| crystal | space group | case | experimental value | theory | remark | result |
|---|---|---|---|---|---|---|
| CsCl-type CsAu | - | - | optical gap = 2.6 eV (CsCl type, 298 K) | rev-vdW-DF2 | - | calculated widest gap near the Fermi level 0.995 eV; calculated gap between filled and empty levels 0.995 eV |
| LN-type ZnTiO3 | - | Be on the Zn site, 1/8 substitution | undoped ZnTiO3 (R-3): band gap = 3.06 eV | HSE06 | - | calculated widest gap near the Fermi level 4.581 eV; calculated gap between filled and empty levels 4.581 eV |
| YLu2TaO7 | Cmcm | Hf on the Lu site, 1/8 substitution | - | CAM-B3LYP | doubtful | calculated widest gap near the Fermi level 4.449 eV |
| Mg2Cd5S5Se2 | Cm | - | - | WC | - | calculated widest gap near the Fermi level 1.103 eV; calculated gap between filled and empty levels 1.103 eV |
| BaCrP2O7 | P-1 | Au substituting for Cr, 1 in 4 | - | HSE06 | - | calculated widest gap near the Fermi level 2.747 eV; calculated gap between filled and empty levels 2.747 eV; net spin moment of the cell 11 μB; largest spin moment on one atom 3.376 μB |
| MgO2 | Pa-3 | Lu substituting for Mg, 1 in 16 | MgO2 (Pa-3): optical gap = 4.41 eV (nanostructure, UV-Vis absorption) | r2SCAN | - | calculated widest gap near the Fermi level 3.247 eV; calculated gap between filled and empty levels 0.000 eV |
| ordered Cs2Cd0.5Zn0.5Pb | C2/m | Hg on the Zn site, 1/4 substitution | - | mBEEF | - | calculated widest gap near the Fermi level 0.593 eV; calculated gap between filled and empty levels 0.593 eV |
| CsRbHgSn | Amm2 | - | - | HSE06 | - | calculated widest gap near the Fermi level 0.606 eV; calculated gap between filled and empty levels 0.606 eV |
| In2Ga2BAs5 | Cm | neutral interstitial In, supercell of 50 atoms | - | r²SCAN+D3(BJ)-ATM | doubtful: the moment doesn't fit the electron count, so bands are partly filled on this k-mesh | calculated widest gap near the Fermi level 0.354 eV; calculated gap between filled and empty levels 0.000 eV |
| Cs3GeF7 | P4/mbm | - | - | DD-RSH-CAM | - | calculated widest gap near the Fermi level 10.86 eV; calculated gap between filled and empty levels 10.86 eV |
| La2NiGeO6 | C2/m | In on the Ge site, 1/4 substitution | - | HSE06 | not the ground state | calculated widest gap near the Fermi level 2.646 eV; calculated gap between filled and empty levels 0.000 eV; net spin moment of the cell 7 μB; largest spin moment on one atom 1.708 μB |
| BaMgSiS4 | P21/m | Al substituting for Mg, 1 in 4 | - | DD-r²SCANH | doubtful | calculated widest gap near the Fermi level 1.958 eV |
| Mg2Cd3SSe4 | Cm | - | - | GW (G0W0 from r²SCAN) | - | calculated widest gap near the Fermi level 2.212 eV; calculated gap between filled and empty levels 2.212 eV |
| LiZn2AlO4 | I-42m | Si on the Al site, 1/5 substitution | - | HSE06 | - | calculated widest gap near the Fermi level 4.091 eV; calculated gap between filled and empty levels 0.000 eV |
| BaLa2ZnS5 | I4/mcm | Cd substituting for Zn, 1 in 4 | - | r²SCAN0 | - | calculated widest gap near the Fermi level 3.179 eV; calculated gap between filled and empty levels 3.179 eV |
| Cs2MoF6 | P-3m1 | neutral H interstitial, 27-atom cell | - | HSE06 | - | calculated widest gap near the Fermi level 3.589 eV; calculated gap between filled and empty levels 0.117 eV; net spin moment of the cell 7 μB; largest spin moment on one atom 1.597 μB |
| Mg2SiO4 | P-3m1 | Ni on the Si site, 1/6 substitution | undoped Mg2SiO4 (forsterite, Pnma): band gap = 8.8 eV | HSE06 | doubtful: the run may have ended in a false, metastable or unconverged electronic or spin state | calculated widest gap near the Fermi level 3.354 eV; calculated gap between filled and empty levels 1.247 eV; net spin moment of the cell 2 μB; largest spin moment on one atom 1.555 μB |
| Ga5AlN6 | Pmm2 | Hg substituting for Ga (site 1 of 3), 1 in 20 | - | DD-r²SCANH | doubtful: the k-mesh, or the interpolation on it, may be too coarse | calculated widest gap near the Fermi level 1.942 eV; calculated gap between filled and empty levels 0.331 eV; net spin moment of the cell 1 μB; largest spin moment on one atom 0.334 μB |
| chalcopyrite ZnSiP2 | - | Co on the Zn site, 1/8 substitution | undoped ZnSiP2 (chalcopyrite, I-42d): band gap = 2.07 eV | HSE06 | - | calculated widest gap near the Fermi level 1.649 eV; calculated gap between filled and empty levels 1.649 eV; net spin moment of the cell 3 μB; largest spin moment on one atom 2.375 μB |
| ordered In0.75Al0.25As | P-4m2 | - | - | MN12-SX | - | calculated widest gap near the Fermi level 0.490 eV; calculated gap between filled and empty levels 0.490 eV |
| Zr3SSe5 | P3m1 | Sn substituting for Zr (site 1 of 3), 1 in 12 | - | HSE06+D3(BJ) | - | calculated widest gap near the Fermi level 0.225 eV; calculated gap between filled and empty levels 0.225 eV |
| Zn6S3SeTe2 | P1 | Cl on the S site (site 1 of 3), 1/6 substitution | - | HSE06 | - | calculated widest gap near the Fermi level 1.657 eV; calculated gap between filled and empty levels 0.000 eV |
| GaAl5P6 | P31m | - | - | HSE06@PBE | - | calculated widest gap near the Fermi level 2.575 eV; calculated gap between filled and empty levels 2.575 eV |
| ordered ZnS0.4Te0.6 | I-4m2 | - | - | r²SCAN+D3(BJ)-ATM | - | calculated widest gap near the Fermi level 1.711 eV; calculated gap between filled and empty levels 1.711 eV |